Computed values

Formula  Space group  System  Theory  Computed smallest direct gap [eV]  experiment
ZrO2  P42/nmc  (100) surface, 9.1 Å film  PBE0@PBE  5.662  ZrO2 (tetragonal, P42/nmc): smallest direct gap = 5.87 eV (film, nanostructure, 5 nm layers in Al2O3 nanolaminate, Al2O3 absorption subtracted, optical transmission and reflection)
In3NPAs  No. 156  (11-20) slab, 7.9 Å film  PBEsol  0.640  -
beta-Si3N4  No. 176  (0001) slab, 5.9 Å film  HSEsol  3.538  bulk Si3N4 (γ, spinel, Fd-3m): band gap = 5.05 eV
K2PtH4  I4/mmm  -  HSE06@PBE  3.864  -
AlBAs2  -  (11-20)-cut slab, about 9 Å thick ({110} on the underlying cubic axes)  HSE06  1.519  -
α-AlH3  -  (11-20) slab, 9.0 Å film  AM05  2.038  bulk AlH3 (R-3c): optical gap = 3.72 eV (powder, UV-vis diffuse reflectance absorption edge)
3C-SiC  No. 216  (1 1 0) slab, 9.2 Å film, hydrogen-capped  HSE06@PBE  2.989  bulk SiC (cubic, F-43m): smallest direct gap = 6.0 eV (300 K)
wurtzite GaN  P63mc  (10-10) surface, 11.0 Å film  PBE  1.737  bulk GaN (2H, P63mc): band gap = 3.4 eV